DFT results

Task: estimate the vdW-DF-cx result for ε-FeSi-type nickel monosilicide (ε_[001] = +2%, uniaxial).
Answer: theoretical band gap 0.00 eV
Experiment gives unstrained NiSi (Pnma) a band gap of 0 eV (a metal, no gap).

Q: What does DFT (PBE) give for In3GaTe4 (I422) (+1.5% biaxial strain in the (001) plane)?
A: The cell length a is 8.578 Å, the c-axis lattice parameter is 7.124 Å, the density ρ is 5.857 g cm⁻³, the average nearest-neighbor distance is 3.029 Å, the smallest first-neighbour distance of indium is 2.852 Å and the first-shell In bond distance (max.) is 3.608 Å.

Q: What does r2SCAN meta-GGA give for HfZrO4 (I41/a) (remark: doubtful: it includes the strain energy of another functional's geometry)?
A: The energy relative to the Pc phase is 20.25 meV per atom.

Task: estimate the DFT (PBEsol) result for InNi₂Sb (Pmn2₁) (ε_[010] = -3%, uniaxial).
Answer: cell length a 3.803 Å, unit-cell parameter b 5.915 Å, c-axis lattice parameter 5.755 Å, density ρ 9.081 g cm⁻³, average nearest-neighbor distance 2.532 Å and smallest first-neighbour distance of antimony 2.471 Å

Q: What does r²SCAN+D3(BJ) give for Re₄S₃Se₄Te (Cm)?
A: The density ρ is 8.913 g cm⁻³, the average nearest-neighbor distance is 2.447 Å, the cell length a is 26.44 Å, the unit-cell parameter b is 3.126 Å, the c-axis lattice parameter is 5.932 Å and the β (conventional cell) is 102.5 deg.

Task: estimate the r2SCAN meta-GGA result for Cd₄S₂SeTe (Cm) (biaxial ε∥ = -1%, (001) plane).
Answer: directionally averaged hole effective mass (harmonic mean) 0.333 m₀, strain energy per atom 1.371 meV per atom and average of the two in-plane principal stresses (tension taken as positive) -0.664 GPa

Task: estimate the DFT (PBE) result for FePdSb6 (C2/m).
Answer: net magnetization 0.00 μB per atom

Task: estimate the PET-OMAD-S (machine-learned potential) result for Si₂GeO₆ (C222).
Answer: volume 14.7 Å³/atom

Task: estimate the DFT (PBEsol) result for a 2D sheet of indium(I) iodide (InI) (+0.8% in-plane biaxial strain).
Answer: average nearest-neighbor distance 3.157 Å, separation of the outermost nuclei along the surface normal 3.428 Å, smallest first-neighbour distance of indium 3.157 Å and first-shell In bond distance (max.) 3.408 Å

Q: What does SevenNet-l3i5+D3(BJ) (machine-learned potential) give for Ga₃In₂NAs₄ (R3m)?
A: The lowest zone-centre optic mode frequency (negative when imaginary) is 27.58 cm^-1.

Q: What does SevenNet-0 (machine-learned potential) give for LaCe₂O₃ (P-3m1)?
A: The volume is 16.1 Å³/atom.

Q: What does rev-vdW-DF2 give for MgGe₂HfO₅ (P3m1)?
A: The density ρ is 5.204 g cm⁻³, the average nearest-neighbor distance is 2.027 Å, the cell length a is 3.215 Å, the c-axis lattice parameter is 15.26 Å and the ⟨dNN⟩ (Mg site, 3-fold coordination) is 1.862 Å.

Task: estimate the PET-OMat-S (machine-learned potential) result for Zr3Si2 (P4/mbm).
Answer: formation enthalpy -0.89 eV atom⁻¹
Experimentally, it has a formation enthalpy of -0.798 eV/atom (tetragonal).

Task: estimate the DFT (PBEsol) result for Fe6MnPt (P4/mmm).
Answer: formation enthalpy 0.03 eV atom⁻¹

Task: estimate the DFT (PBEsol) result for MoWCr₂N₄ (P3m1) (biaxial ε∥ = -2.4%, (0001) plane) (remark: doubtful).
Answer: volume 8.7 Å³/atom

Q: What does RPBE give for NiCo₂Nb (Pmm2)?
A: The net magnetization is 0.60 μB per atom.